## tetragonal PdAu2 in #139, neutral palladium monovacancy (VPd), 27-atom host supercell
GGA-PBE results
density of states within about 0.4 eV of the Fermi level: 0.432 states/eV per atom

## tetragonal MoGeSi in #107
GGA-PBEsol results
density of states within about 0.4 eV of the Fermi level: 0.178 states/eV per atom

## LiMnAs in P4/nmm
GGA-PBE results
remark: not the ground state
density of states within about 0.4 eV of the Fermi level: 0.623 states/eV per atom
spin polarisation near the Fermi level: -24.84 %
largest spin moment on one atom: 2.074 μB
measured: LiMnAs (tetragonal, antiferromagnetic, P4/nmm): ordered moment = 3.72 μB (for Mn, 1.6 K, neutron powder diffraction)

## HfZrTi2N4 in I-4m2, neutral Ti vacancy (site 2 of 2), 32-atom cell
GGA-PBEsol results
density of states within about 0.4 eV of the Fermi level: 0.357 states/eV per atom

## Ta2NbVN4 in P3m1, W substituting for Nb (site 2 of 2), 16.7% W
r²SCAN results
density of states within about 0.4 eV of the Fermi level: 0.220 states/eV per atom

## GeSb2Te4 in R-3m
GGA-PBE results
density of states within about 0.4 eV of the Fermi level: 0.460 states/eV per atom

## trigonal TiSSe in #164, neutral selenium-on-sulfur antisite defect (SeS), 24-atom host supercell
GFN1-xTB (tight binding) results
remark: doubtful: it relaxed to a cell whose proportions differ from the given one's by over 8%
density of states within about 0.4 eV of the Fermi level: 0.807 states/eV per atom

## monoclinic Hf2ZrTiN4 in #10, substitutional tungsten impurity at the titanium site (WTi), 1-in-4 replacement
GGA-PBE results
density of states within about 0.4 eV of the Fermi level: 0.360 states/eV per atom

## hexagonal NbWS4 in #187, substitutional vanadium impurity at the niobium site, 1-in-4 replacement
vdW-DF-cx results
density of states within about 0.4 eV of the Fermi level: 0.373 states/eV per atom
largest spin moment on one atom: 0.001 μB

## trigonal Ta2Nb3Mo in #164
rSCAN results
density of states within about 0.4 eV of the Fermi level: 1.038 states/eV per atom

## Nb2CSn MAX phase, substitutional nitrogen impurity at the carbon site (NC), doped with 25% nitrogen
GGA-PBEsol results
density of states within about 0.4 eV of the Fermi level: 0.514 states/eV per atom

## Ti8N5 in P-4m2, neutral Ti vacancy (site 3 of 4), 26-atom cell
GGA-PBEsol results
density of states within about 0.4 eV of the Fermi level: 0.569 states/eV per atom

## romarchite (SnO), substitutional antimony impurity at the tin site (SbSn), 12.5% Sb-doped, under +0.5% (001) epitaxial strain
PBE+D3(BJ) results
density of states within about 0.4 eV of the Fermi level: 0.118 states/eV per atom

## FeCo4Ni in P3m1, under +1% of biaxial strain in the (0001) plane
GGA-PBEsol results
density of states within about 0.4 eV of the Fermi level: 1.065 states/eV per atom
spin polarisation near the Fermi level: -44.15 %
largest spin moment on one atom: 2.358 μB

## hexagonal Cu3Ge in #187, neutral copper monovacancy (VCu) (next to 12 Cu), 36-atom host supercell
r²SCAN results
remark: doubtful
density of states within about 0.4 eV of the Fermi level: 0.259 states/eV per atom

## TiWAl6 in P4/mmm
GGA-PBE results
density of states within about 0.4 eV of the Fermi level: 0.354 states/eV per atom

## tetragonal K2ZrWO6 in #123, substitutional nitrogen impurity at the oxygen site (NO) (next to 2 W), doped with 16.7% nitrogen
GGA-PBEsol results
remark: doubtful
density of states within about 0.4 eV of the Fermi level: 0.376 states/eV per atom

## cubic Fe7Co in #229, substitutional zinc impurity at the iron site (ZnFe) (next to 8 Fe), doped with 14.3% zinc
revPBE results
density of states within about 0.4 eV of the Fermi level: 0.668 states/eV per atom
spin polarisation near the Fermi level: -15.11 %
net spin moment of the cell: 16.23 μB
largest spin moment on one atom: 2.512 μB

## trigonal NbTiN2 in #156
GGA-PBEsol results
density of states within about 0.4 eV of the Fermi level: 0.620 states/eV per atom

## orthorhombic PtSi
GGA-PBEsol results
density of states within about 0.4 eV of the Fermi level: 0.237 states/eV per atom

## Fe2CoNiB4 in Pm
GGA-PBE results
density of states within about 0.4 eV of the Fermi level: 0.569 states/eV per atom
spin polarisation near the Fermi level: -37.69 %
largest spin moment on one atom: 0.855 μB

## rhombohedral Co3GeSnS2 in #166, substitutional antimony impurity at the germanium site (SbGe), 1-in-4 replacement
GGA-PBEsol results
remark: doubtful: the average over energy may be far from the value at the Fermi level itself, and can even change the other way
density of states within about 0.4 eV of the Fermi level: 0.607 states/eV per atom

## trigonal ordered Sn0.125Si0.875 in #156
r²SCAN results
density of states within about 0.4 eV of the Fermi level: 0.076 states/eV per atom

## rhombohedral Co6NiPdSi8 in #146
r²SCAN+rVV10 results
density of states within about 0.4 eV of the Fermi level: 0.343 states/eV per atom